{"formula": "Ca₂CuFeO₃Se", "sg": "P4/nmm", "xc": "DFT-PBEsol", "electronic DOS in a window of about ±0.4 eV centered on the Fermi energy [states/eV per atom]": 0.384, "spin polarisation near the Fermi level [%]": -59.70, "maximum site-projected spin moment [Bohr magnetons]": 3.378, "observed": "Ca2CuFeO3Se (P-42m): ordered moment = 4.02 μB (for Fe, 8 K, neutron powder diffraction)"}
{"formula": "SnGeSi8", "sg": "Imm2", "case": "+2% uniaxial strain along [001]", "xc": "DFT-HSE06", "calculated bandgap energy [eV]": 0.8}
{"formula": "La₂Cr₂CSi₂", "sg": "I4/mmm", "case": "under 6 GPa pressure", "xc": "DFT-r2SCAN", "volumetric strain [%]": -9.407}
{"formula": "Co₂PdNi₂", "sg": "C2/m", "xc": "optPBE-vdW", "electronic DOS in a window of about ±0.2 eV centered on the Fermi energy [states/eV per atom]": 1.128, "spin polarisation near the Fermi level [%]": -74.43, "maximum site-projected spin moment [Bohr magnetons]": 1.693}
{"formula": "TiMoPt₄Ag₂", "sg": "P4̄m2", "case": "fixed TiMoCo₄Ag₂ cell", "xc": "DFT-r2SCAN", "average distance from each atom to its closest neighbor [angstrom]": 2.563, "⟨d⟩ from the Pt site to its 12 NNs [angstrom]": 2.639}
{"formula": "GaAlN₂", "sg": "C2/m", "xc": "DFT-PBEsol", "harmonic mean of the directional hole effective masses [m_0]": 0.293, "shear modulus (VRH average) [GPa]": 85.81, "Young's modulus (Voigt–Reuss–Hill average) [GPa]": 216.7, "Hill-averaged Poisson ratio": 0.263, "longitudinal sound speed in the polycrystalline material [km/s]": 7.753}
{"formula": "chalcopyrite CdSiP₂", "case": "+0.75% (001) biaxial strain", "xc": "DFT-r2SCAN", "electron band mass [m_0]": 0.35}
{"formula": "Cd2Zn2SeTe3", "sg": "P-4m2", "xc": "evGW0@PBEsol", "calculated bandgap energy [eV]": 1.5}